Relaxed structures from a DFT study of interstitial Co in HfSiO4 (I41/amd)

They can include metastable forms and reference structures, such as a clean host or a free molecule. Learned potentials proposed many of the starting structures, and made any amorphous part.

A periodic cell (CoHf42O168Si42, charge -3), relaxed in r2SCAN:
253
Lattice="-13.1625 0 5.9708 -6.5812 -13.1625 0 3.2906 3.2906 14.927" pbc="T T T"
O -4.517 -8.229 0.35
Si -3.289 -4.945 0.75
O -7.073 -12.631 0.949
O -6.498 -10.343 1.183
O -9.882 -12.727 1.803
O -3.284 -6.16 1.831
O -3.291 -3.726 1.824
Si -6.572 -4.95 2.23
Hf -3.215 -1.636 2.231
Si -6.383 -11.687 2.308
O -5.338 -1.634 2.639
O -7.812 -8.23 2.655
O -5.379 -8.192 2.697
O -1.196 -1.658 2.674
O -7.779 -11.552 3.334
O -11.942 -11.51 3.319
O -7.793 -4.93 3.304
O -5.356 -4.926 3.311
O -5.508 -10.828 3.603
Hf -9.797 -11.524 3.72
Hf -9.865 -4.949 3.716
Hf -3.284 -4.922 3.725
Si -6.549 -1.636 3.719
Si -6.614 -8.213 3.761
O -9.879 -7.021 4.148
O -9.824 -2.886 4.089
O -3.289 -2.861 4.149
O -9.882 -9.441 4.152
O -3.293 -6.982 4.164
O -3.272 -0.425 4.153
O -13.185 -9.437 4.809
O -13.178 -7.003 4.82
O -6.578 -6.951 4.798
O -6.545 -2.857 4.792
O -6.573 -0.421 4.803
O -6.813 -9.3 4.952
O -0.182 -0.368 4.996
Hf -13.177 -11.508 5.223
Hf -6.617 -11.425 5.241
Si -9.897 -8.232 5.237
Hf -13.165 -4.899 5.238
Hf -6.568 -4.916 5.215
Si -9.83 -1.683 5.183
Si -3.279 -1.645 5.225
O -17.685 -11.572 5.602
O -15.264 -11.51 5.635
O -11.073 -4.959 5.629
O -8.643 -4.977 5.616
O -4.499 -4.925 5.64
O -2.065 -4.901 5.639
O -11.124 -11.522 5.657
O -8.696 -11.469 5.664
O -11.045 -1.742 6.228
O -8.595 -1.723 6.241
O -15.254 -8.237 6.309
O -11.126 -8.245 6.301
O -4.532 -8.223 6.305
O -2.104 -1.678 6.347
O -4.506 -1.633 6.297
O -8.716 -8.18 6.355
Si -16.5 -11.564 6.716
Si -9.912 -11.51 6.73
Hf -13.189 -8.212 6.725
Hf -6.626 -8.19 6.74
Si -9.854 -5.002 6.699
Si -3.282 -4.925 6.717
Hf -6.558 -1.63 6.711
Hf -13.104 -1.506 6.793
O -13.197 -10.289 7.133
O -6.585 -6.129 7.138
O -13.213 -3.732 7.065
O -6.562 -3.708 7.128
O -6.608 0.439 7.136
O -6.596 -10.263 7.183
O -13.166 -6.148 7.152
O -0.007 0.441 7.232
O -9.76 0.321 7.722
O -16.502 -10.336 7.789
O -9.905 -10.3 7.819
O -9.895 -6.198 7.795
O -3.29 -6.145 7.793
O -9.778 -3.819 7.793
O -3.298 -3.721 7.81
O -3.3 0.436 7.812
Si -13.219 -11.503 8.222
Hf -16.477 -8.25 8.232
Hf -9.903 -8.236 8.226
Hf -3.308 -8.224 8.213
Si -13.164 -4.889 8.192
Si -6.578 -4.916 8.215
Hf -9.788 -1.777 8.15
Hf -3.27 -1.643 8.211
Si -6.592 -11.487 8.251
Co -11.591 -0.188 8.494
O -14.397 -8.2 8.625
O -11.968 -8.215 8.633
O -7.82 -8.211 8.648
O -5.375 -8.205 8.641
O -11.825 -2.105 8.58
O -7.726 -1.673 8.601
O -5.322 -1.632 8.636
O -1.219 -1.648 8.649
O -14.418 -11.491 9.31
O -11.978 -11.504 9.286
O -14.371 -4.881 9.292
O -11.94 -4.907 9.273
O -7.786 -4.94 9.302
O -5.361 -4.921 9.293
O -1.232 1.683 9.33
O 1.21 1.682 9.33
Si -13.043 -1.378 9.649
Hf -16.671 -11.519 9.683
Hf -9.899 -11.515 9.718
Si -13.187 -8.18 9.712
Si -6.594 -8.215 9.713
Hf -9.873 -4.939 9.7
Hf -3.293 -4.932 9.706
Si -6.545 -1.638 9.705
Si 0.01 -1.638 9.705
O -16.433 -9.408 10.114
O -9.893 -9.44 10.132
O -9.887 -7.007 10.128
O -3.305 -7.001 10.11
O -9.777 -2.892 10.145
O -3.282 -2.862 10.129
O -9.803 -0.429 10.127
O -3.28 -0.422 10.13
O -13.181 -9.4 10.792
O -6.598 -9.43 10.792
O -13.179 -6.958 10.782
O -6.592 -6.995 10.786
O -6.558 -2.853 10.788
O -13.101 -2.721 10.772
O -6.571 -0.422 10.784
O 0.005 -0.42 10.786
Hf -13.22 -11.491 11.173
Si -16.469 -8.21 11.2
Si -9.891 -8.221 11.206
Si -3.296 -8.218 11.197
Hf -6.59 -4.925 11.203
Hf -13.156 -4.801 11.161
Si -9.839 -1.646 11.19
Si -3.282 -1.642 11.202
Hf 0 1.659 11.216
O -15.24 -11.506 11.648
O -11.091 -4.918 11.603
O -8.659 -4.949 11.617
O -4.513 -4.936 11.612
O -2.083 -4.94 11.609
O -4.526 1.65 11.606
O -2.088 1.651 11.626
O 2.087 1.657 11.608
O -17.694 -11.575 11.669
O -15.259 -8.208 12.291
O -11.106 -8.215 12.281
O -8.676 -8.221 12.282
O -4.526 -8.221 12.255
O -11.055 -1.624 12.28
O -8.635 -1.648 12.293
O -4.5 -1.643 12.276
O -2.066 -1.643 12.28
Hf -13.181 -8.186 12.68
Hf -6.6 -8.202 12.688
Si -9.88 -4.933 12.687
Si -3.298 -4.934 12.697
Hf -13.168 -1.593 12.663
Hf -6.574 -1.627 12.689
Hf 0.007 -1.644 12.694
Si -9.875 1.636 12.706
Si -3.314 1.643 12.692
O -13.166 -10.274 13.1
O -6.573 -10.292 13.109
O -13.167 -6.13 13.105
O -6.623 -6.118 13.08
O -13.165 -3.695 13.091
O -6.578 -3.702 13.11
O -6.582 0.44 13.102
O 0.004 0.433 13.097
O -16.474 -10.297 13.78
O -9.892 -10.299 13.769
O -9.893 -6.149 13.77
O -3.307 -6.144 13.777
O -9.873 -3.72 13.769
O -3.29 -3.712 13.76
O -9.856 0.434 13.806
O -3.303 0.424 13.768
Hf -9.893 -8.227 14.19
Hf -3.358 -8.234 14.228
Si -13.167 -4.911 14.171
Si -6.589 -4.925 14.184
Hf -3.287 -1.664 14.192
Hf -9.874 -1.641 14.179
Si 0.014 1.646 14.187
Si -6.576 1.666 14.169
O -5.472 -8.079 14.506
O -14.394 -8.209 14.599
O -11.962 -8.209 14.593
O -7.848 -8.226 14.613
O -7.797 -1.65 14.597
O -11.927 -1.645 14.614
O -5.363 -1.648 14.589
O -1.217 -1.646 14.598
O -1.223 1.644 15.24
O -14.382 -4.916 15.259
O -11.953 -4.913 15.259
O -7.808 -4.931 15.261
O -5.375 -4.947 15.263
O 1.216 1.621 15.266
O -7.791 1.663 15.25
O -5.36 1.652 15.252
Si -13.174 -8.214 15.675
Si -6.601 -8.208 15.667
Hf -3.292 -5.031 15.71
Hf -9.881 -4.932 15.676
Si -6.578 -1.653 15.667
Hf -3.27 1.644 15.678
Hf -9.869 1.65 15.686
O -16.457 -9.433 16.082
O -9.889 -9.437 16.088
O -9.889 -7.002 16.093
O -9.867 -2.864 16.088
O -3.289 -2.876 16.085
O -9.869 -0.43 16.098
O -3.284 -0.437 16.081
O -13.162 -9.437 16.743
O -13.163 -6.994 16.747
O -6.575 -2.868 16.749
O -6.576 -0.432 16.731
O -6.594 -7 16.757
O -13.16 -2.855 16.762
Hf -6.561 1.645 17.143
Si -9.869 -8.223 17.175
Hf -13.17 -4.932 17.171
Hf -6.588 -4.947 17.174
Si -9.867 -1.649 17.171
O -11.098 -4.925 17.581
O -8.668 -4.929 17.584
O -8.636 1.636 17.552
O -4.48 1.644 17.566
O -15.223 -8.209 18.207
O -11.094 -8.221 18.247
O -11.092 -1.656 18.238
O -8.641 -1.66 18.234
Hf -13.182 -8.236 18.668
Si -9.884 -4.924 18.666
Si -9.844 1.638 18.653
O -6.541 2.838 19.043
O -13.18 -6.151 19.073
O -13.181 -3.725 19.078
O -9.857 0.397 19.677
O -9.808 2.868 19.693
Si -13.18 -4.942 20.16
O -11.962 -1.666 20.549

A periodic cell (CoHf42O168Si42, charge -2, atomic moments summing to 1 μB), relaxed in r2SCAN with forces of up to 0.12 eV/Å left:
253
Lattice="-13.1625 0 5.9708 -6.5812 -13.1625 0 3.2906 3.2906 14.927" pbc="T T T"
O -4.511 -8.234 0.332
Si -3.288 -4.941 0.752
O -6.794 -12.737 1.003
O -6.569 -10.304 1.155
O -9.86 -12.738 1.807
O -3.289 -6.153 1.833
O -3.29 -3.718 1.824
Si -6.579 -4.936 2.239
Hf -3.282 -1.641 2.235
Si -6.306 -11.506 2.314
O -1.207 -1.63 2.643
O -7.808 -8.204 2.655
O -5.378 -8.198 2.687
O -5.359 -1.632 2.65
O -7.713 -11.574 3.31
O -11.917 -11.519 3.312
O -7.797 -4.92 3.318
O -5.361 -4.918 3.315
O -5.461 -10.809 3.615
Hf -9.798 -11.52 3.72
Hf -9.867 -4.933 3.737
Hf -3.292 -4.943 3.726
Si -6.573 -1.635 3.731
Si -6.609 -8.198 3.757
O -9.887 -2.866 4.143
O -3.28 -2.86 4.14
O -3.278 -0.431 4.135
O -9.86 -9.437 4.152
O -9.881 -7.007 4.155
O -3.292 -6.994 4.167
O -13.186 -9.441 4.814
O -13.166 -7.007 4.811
O -6.573 -6.948 4.804
O -6.554 -2.855 4.803
O -6.589 -0.427 4.818
O 0.04 -0.398 4.824
O -6.808 -9.306 4.936
Hf -13.229 -11.516 5.244
Hf -6.595 -11.421 5.229
Si -9.89 -8.224 5.236
Hf -13.163 -4.94 5.234
Hf -6.573 -4.913 5.228
Si -9.853 -1.649 5.226
Si -3.278 -1.643 5.218
O -17.678 -11.314 5.456
O -15.324 -11.531 5.63
O -11.123 -11.52 5.644
O -8.685 -11.504 5.635
O -11.086 -4.935 5.645
O -8.654 -4.938 5.642
O -4.501 -4.923 5.636
O -2.068 -4.923 5.638
O -15.238 -8.2 6.299
O -11.119 -8.239 6.3
O -4.526 -8.239 6.295
O -8.62 -1.737 6.28
O -11.078 -1.615 6.301
O -4.492 -1.642 6.299
O -2.062 -1.64 6.298
O -8.708 -8.169 6.353
Si -16.628 -11.569 6.746
Si -9.907 -11.514 6.71
Hf -13.184 -8.233 6.725
Hf -6.619 -8.193 6.735
Si -9.869 -4.947 6.723
Si -3.286 -4.93 6.715
Hf -13.206 -1.63 6.666
Hf -6.563 -1.637 6.718
O -13.206 -10.302 7.134
O -13.157 -6.151 7.135
O -6.587 -6.132 7.14
O -13.178 -3.725 7.116
O -6.555 -3.711 7.13
O -6.594 0.424 7.146
O -6.598 -10.281 7.16
O -0.027 0.425 7.163
O -16.392 -10.284 7.776
O -9.886 -10.299 7.799
O -9.89 -6.16 7.807
O -3.296 -6.149 7.789
O -9.856 -3.749 7.815
O -3.282 -3.716 7.796
Co -11.404 0.181 7.775
O -9.415 0.324 7.777
O -3.291 0.433 7.796
Si -13.212 -11.515 8.226
Si -6.599 -11.513 8.218
Hf -16.461 -8.265 8.23
Hf -9.892 -8.23 8.216
Hf -3.307 -8.236 8.195
Si -13.164 -4.927 8.207
Si -6.577 -4.918 8.217
Hf -3.265 -1.638 8.205
Hf -9.758 -1.684 8.266
O -14.378 -8.198 8.623
O -11.955 -8.226 8.632
O -7.816 -8.214 8.641
O -5.377 -8.214 8.626
O -11.923 -1.672 8.611
O -7.713 -1.719 8.631
O -5.31 -1.639 8.636
O -1.206 -1.649 8.623
O -14.381 -11.478 9.345
O -11.957 -11.512 9.273
O -14.377 -4.924 9.291
O -11.948 -4.921 9.29
O -7.792 -4.928 9.298
O -5.361 -4.926 9.294
O 1.202 1.644 9.293
O -1.232 1.656 9.304
Hf -16.62 -11.559 9.595
Hf -9.9 -11.517 9.704
Si -13.173 -8.211 9.71
Si -6.589 -8.221 9.707
Hf -9.872 -4.946 9.707
Hf -3.288 -4.936 9.699
Si -6.519 -1.656 9.72
Si -13.15 -1.596 9.695
Si 0.009 -1.644 9.701
O -16.407 -9.429 10.11
O -9.881 -9.443 10.123
O -9.881 -7.011 10.126
O -3.315 -7.01 10.095
O -3.273 -2.862 10.121
O -9.806 -0.461 10.147
O -3.274 -0.427 10.12
O -9.832 -2.893 10.156
O -13.162 -9.416 10.8
O -6.59 -9.44 10.781
O -13.168 -6.989 10.785
O -6.587 -7.004 10.785
O -6.538 -2.867 10.803
O -13.153 -2.831 10.769
O -6.557 -0.438 10.792
O 0.001 -0.427 10.778
Hf -13.211 -11.507 11.181
Si -16.458 -8.234 11.193
Si -9.88 -8.229 11.204
Si -3.31 -8.232 11.173
Hf -13.163 -4.91 11.192
Hf -6.581 -4.933 11.206
Si -9.843 -1.661 11.221
Si -3.278 -1.644 11.198
Hf -0.015 1.648 11.188
O -17.686 -11.605 11.649
O -11.089 -4.937 11.614
O -8.653 -4.95 11.619
O -4.508 -4.929 11.603
O -2.078 -4.939 11.604
O -4.52 1.645 11.602
O -2.087 1.649 11.616
O 2.064 1.627 11.59
O -15.21 -11.539 11.669
O -4.528 -8.226 12.249
O -15.249 -8.218 12.289
O -11.095 -8.221 12.281
O -8.664 -8.228 12.282
O -11.066 -1.66 12.292
O -8.634 -1.67 12.308
O -4.492 -1.646 12.279
O -2.064 -1.641 12.278
Hf -13.171 -8.221 12.691
Hf -6.589 -8.218 12.693
Si -9.872 -4.942 12.693
Si -3.295 -4.929 12.688
Hf -13.144 -1.614 12.675
Hf -6.564 -1.636 12.7
Hf 0.002 -1.643 12.689
Si -9.872 1.616 12.686
Si -3.311 1.643 12.686
O -13.157 -10.288 13.11
O -6.593 -10.3 13.098
O -13.165 -6.141 13.102
O -6.594 -6.14 13.098
O -13.158 -3.706 13.093
O -6.578 -3.715 13.113
O -6.569 0.422 13.116
O -0.019 0.43 13.09
O -16.475 -10.315 13.763
O -9.889 -10.301 13.768
O -9.879 -6.157 13.774
O -3.328 -6.141 13.76
O -9.867 -3.729 13.776
O -3.284 -3.711 13.761
O -9.862 0.414 13.796
O -3.3 0.428 13.768
Hf -9.882 -8.23 14.191
Hf -3.308 -8.224 14.177
Si -13.161 -4.921 14.176
Si -6.582 -4.933 14.188
Hf -9.86 -1.653 14.196
Hf -3.283 -1.653 14.19
Si -6.581 1.65 14.177
Si -0.027 1.642 14.171
O -5.409 -8.181 14.545
O -14.39 -8.223 14.597
O -11.955 -8.218 14.592
O -7.817 -8.223 14.61
O -11.934 -1.646 14.599
O -7.789 -1.649 14.611
O -5.358 -1.647 14.601
O -1.214 -1.637 14.598
O 1.187 1.612 15.244
O -14.379 -4.925 15.255
O -11.944 -4.924 15.255
O -7.799 -4.94 15.267
O -5.37 -4.931 15.268
O -5.367 1.646 15.263
O -1.237 1.649 15.253
O -7.798 1.651 15.254
Si -13.17 -8.224 15.675
Si -6.576 -8.22 15.67
Hf -3.288 -4.981 15.691
Hf -9.871 -4.941 15.679
Si -6.572 -1.645 15.684
Hf -9.879 1.638 15.654
Hf -3.3 1.646 15.675
O -16.485 -9.449 16.061
O -9.88 -9.441 16.089
O -9.875 -7.01 16.093
O -9.861 -2.868 16.094
O -3.289 -2.859 16.087
O -9.872 -0.439 16.095
O -3.29 -0.425 16.088
O -13.158 -9.448 16.739
O -13.158 -6.995 16.736
O -6.56 -7.01 16.757
O -13.156 -2.857 16.754
O -6.576 -2.86 16.763
O -6.574 -0.426 16.757
Si -9.85 -8.226 17.18
Hf -13.159 -4.931 17.168
Hf -6.577 -4.939 17.175
Si -9.867 -1.652 17.173
Hf -6.583 1.656 17.166
O -8.659 1.621 17.548
O -11.081 -4.918 17.57
O -8.653 -4.942 17.589
O -4.503 1.643 17.582
O -15.241 -8.24 18.177
O -11.087 -1.651 18.247
O -11.073 -8.221 18.252
O -8.651 -1.65 18.252
Si -9.872 1.629 18.626
Hf -13.169 -8.198 18.667
Si -9.875 -4.936 18.663
O -13.122 -6.101 19.029
O -13.178 -3.697 19.08
O -6.577 2.853 19.065
O -9.877 0.419 19.716
O -9.86 2.853 19.674
Si -13.165 -4.925 20.152
O -11.947 -1.645 20.563

A periodic cell (CoHf42O168Si42, atomic moments summing to 1.1 μB), relaxed in r2SCAN with forces of up to 0.12 eV/Å left:
253
Lattice="-13.1625 0 5.9708 -6.5812 -13.1625 0 3.2906 3.2906 14.927" pbc="T T T"
O -4.504 -8.229 0.312
Si -3.285 -4.936 0.746
O -6.61 -10.265 1.139
O -6.662 -12.708 1.162
O -9.867 -12.731 1.822
O -3.287 -6.153 1.822
O -3.286 -3.717 1.825
Si -6.626 -11.446 2.236
Si -6.577 -4.926 2.24
Hf -3.298 -1.642 2.241
O -5.362 -8.224 2.642
O -1.215 -1.654 2.639
O -7.794 -8.217 2.652
O -5.365 -1.637 2.657
O -11.951 -11.519 3.321
O -7.813 -11.475 3.33
O -7.792 -4.929 3.32
O -5.36 -4.933 3.317
Hf -9.892 -11.513 3.737
Si -6.574 -8.224 3.727
Hf -9.866 -4.931 3.736
Hf -3.286 -4.941 3.726
Si -6.582 -1.642 3.737
O -9.872 -9.441 4.142
O -9.869 -7.007 4.148
O -3.29 -7.012 4.139
O -3.284 -2.862 4.14
O -3.284 -0.429 4.141
O -9.882 -2.854 4.157
O -13.171 -9.446 4.81
O -6.566 -9.448 4.801
O -13.158 -7.014 4.809
O -6.575 -7.011 4.809
O -6.569 -2.863 4.811
O -6.586 -0.43 4.821
O 0.003 -0.434 4.796
Hf -13.211 -11.52 5.238
Hf -6.585 -11.522 5.23
Si -9.871 -8.227 5.223
Hf -13.159 -4.951 5.217
Hf -6.574 -4.936 5.223
Si -9.858 -1.632 5.232
Si -3.281 -1.646 5.22
O -17.676 -11.251 5.465
O -15.297 -11.538 5.634
O -11.102 -11.521 5.638
O -8.661 -11.522 5.636
O -11.085 -4.938 5.643
O -8.65 -4.942 5.637
O -4.5 -4.935 5.632
O -2.067 -4.936 5.631
O -15.233 -8.222 6.302
O -11.087 -8.233 6.303
O -8.651 -8.233 6.299
O -4.505 -8.226 6.297
O -8.641 -1.681 6.308
O -11.09 -1.618 6.314
O -4.496 -1.646 6.3
O -2.063 -1.645 6.299
Si -16.574 -11.544 6.707
Si -9.881 -11.522 6.712
Hf -13.163 -8.237 6.716
Hf -6.579 -8.227 6.711
Si -9.865 -4.954 6.718
Si -3.283 -4.934 6.71
Hf -13.206 -1.7 6.694
Hf -6.563 -1.647 6.72
O -13.173 -10.308 7.13
O -6.578 -10.304 7.123
O -13.155 -6.164 7.128
O -6.579 -6.156 7.127
O -13.171 -3.741 7.119
O -6.566 -3.725 7.125
O -6.579 0.424 7.147
O 0.005 0.427 7.124
Co -11.342 0.122 7.62
O -16.45 -10.308 7.804
O -9.868 -10.305 7.793
O -9.867 -6.173 7.794
O -3.286 -6.151 7.786
O -9.858 -3.753 7.811
O -3.28 -3.718 7.791
O -3.281 0.425 7.793
O -9.48 0.42 7.891
Si -13.148 -11.516 8.219
Hf -16.449 -8.246 8.198
Hf -9.871 -8.24 8.208
Hf -3.293 -8.227 8.192
Si -13.157 -4.951 8.209
Si -6.575 -4.939 8.207
Hf -3.268 -1.643 8.207
Si 0.005 1.643 8.205
Hf -9.766 -1.704 8.273
O -14.374 -8.231 8.624
O -11.942 -8.235 8.623
O -7.798 -8.23 8.618
O -5.369 -8.226 8.612
O -11.944 -1.708 8.629
O -7.726 -1.69 8.634
O -5.321 -1.646 8.63
O -1.2 -1.642 8.618
O -18.535 -11.54 9.265
O -14.323 -11.466 9.344
O -11.919 -11.519 9.285
O -14.373 -4.942 9.286
O -11.94 -4.94 9.287
O -7.789 -4.941 9.29
O -5.358 -4.935 9.283
O -1.209 1.646 9.285
O 1.22 1.643 9.284
Hf -16.386 -11.516 9.702
Si -13.158 -8.23 9.703
Si -6.581 -8.226 9.697
Hf -9.864 -4.956 9.707
Hf -3.285 -4.93 9.692
Si -13.173 -1.664 9.704
Si -6.524 -1.652 9.719
Si 0.014 -1.638 9.7
Hf -3.28 1.643 9.7
O -16.444 -9.445 10.115
O -9.865 -9.448 10.117
O -9.869 -7.017 10.116
O -3.308 -7.006 10.093
O -9.834 -2.884 10.144
O -3.272 -2.858 10.114
O -3.269 -0.425 10.117
O -9.845 -0.446 10.155
O -13.144 -9.437 10.794
O -6.58 -9.442 10.777
O -13.158 -7.009 10.778
O -6.58 -7.01 10.777
O -13.168 -2.871 10.788
O -6.546 -2.864 10.798
O -6.555 -0.429 10.79
O 0.01 -0.422 10.778
Si -16.449 -8.225 11.189
Si -9.87 -8.232 11.196
Si -3.312 -8.227 11.162
Hf -13.158 -4.943 11.196
Hf -6.573 -4.936 11.195
Si -9.855 -1.663 11.222
Si -3.276 -1.641 11.194
Hf 0.005 1.65 11.191
Hf -6.56 1.65 11.204
O -17.668 -11.528 11.596
O -15.229 -11.519 11.616
O -11.082 -4.942 11.609
O -8.647 -4.948 11.612
O -4.502 -4.919 11.594
O -2.069 -4.927 11.599
O -4.494 1.647 11.61
O -2.064 1.65 11.61
O 2.076 1.656 11.609
O -15.234 -8.225 12.269
O -11.084 -8.226 12.277
O -8.654 -8.227 12.275
O -4.516 -8.222 12.26
O -11.082 -1.665 12.284
O -8.639 -1.658 12.298
O -4.492 -1.637 12.276
O -2.062 -1.635 12.275
Hf -13.16 -8.227 12.686
Hf -6.587 -8.221 12.686
Si -9.866 -4.939 12.689
Si -3.289 -4.913 12.673
Hf -13.153 -1.649 12.69
Hf -6.564 -1.645 12.699
Hf 0.007 -1.639 12.687
Si -9.876 1.639 12.682
Si -3.28 1.651 12.689
O -13.156 -10.301 13.105
O -6.585 -10.294 13.099
O -13.158 -6.153 13.098
O -6.575 -6.149 13.1
O -13.155 -3.719 13.098
O -6.575 -3.717 13.105
O -6.574 0.43 13.108
O -0.003 0.435 13.097
O -3.321 -6.129 13.745
O -16.456 -10.304 13.757
O -9.869 -10.296 13.769
O -9.868 -6.154 13.77
O -9.863 -3.723 13.77
O -3.284 -3.702 13.759
O -9.871 0.424 13.765
O -3.285 0.437 13.77
Hf -3.293 -8.185 14.12
Hf -9.873 -8.224 14.187
Si -13.157 -4.936 14.176
Si -6.576 -4.933 14.182
Hf -9.859 -1.649 14.19
Hf -3.28 -1.633 14.18
Si -6.58 1.647 14.186
Si -0.016 1.65 14.174
O -14.383 -8.229 14.587
O -11.948 -8.226 14.588
O -7.8 -8.225 14.593
O -5.368 -8.217 14.583
O -11.932 -1.642 14.594
O -7.787 -1.64 14.604
O -5.355 -1.637 14.599
O -1.211 -1.632 14.595
O -14.374 -4.932 15.252
O -11.94 -4.931 15.254
O -7.793 -4.935 15.261
O -5.361 -4.924 15.262
O -7.8 1.646 15.26
O -5.363 1.647 15.265
O 1.201 1.642 15.253
O -1.225 1.651 15.261
Si -13.166 -8.228 15.667
Si -6.58 -8.222 15.669
Hf -9.865 -4.936 15.677
Hf -3.284 -4.913 15.659
Si -6.57 -1.638 15.681
Hf -9.871 1.644 15.664
Hf -3.296 1.654 15.68
O -16.478 -9.445 16.06
O -9.877 -9.439 16.089
O -9.874 -7.008 16.088
O -9.859 -2.858 16.086
O -3.285 -2.85 16.085
O -9.866 -0.426 16.09
O -3.287 -0.418 16.09
O -13.165 -9.443 16.745
O -13.164 -7.002 16.734
O -6.582 -7.006 16.749
O -13.154 -2.852 16.75
O -6.572 -2.856 16.759
O -6.574 -0.421 16.761
Si -9.876 -8.223 17.17
Hf -13.152 -4.924 17.158
Hf -6.577 -4.933 17.167
Si -9.863 -1.644 17.167
Hf -6.582 1.656 17.173
O -11.075 -4.92 17.566
O -8.646 -4.939 17.582
O -4.51 1.65 17.588
O -8.657 1.652 17.576
O -15.254 -8.238 18.191
O -11.08 -1.643 18.245
O -8.649 -1.643 18.249
O -11.091 -8.221 18.251
Hf -13.172 -8.187 18.652
Si -9.867 -4.94 18.656
Si -9.869 1.657 18.658
O -13.104 -6.101 19.018
O -13.159 -3.693 19.073
O -6.592 2.875 19.08
O -9.876 0.431 19.734
O -9.862 2.87 19.745
Si -13.151 -4.922 20.139
O -11.939 -1.639 20.564
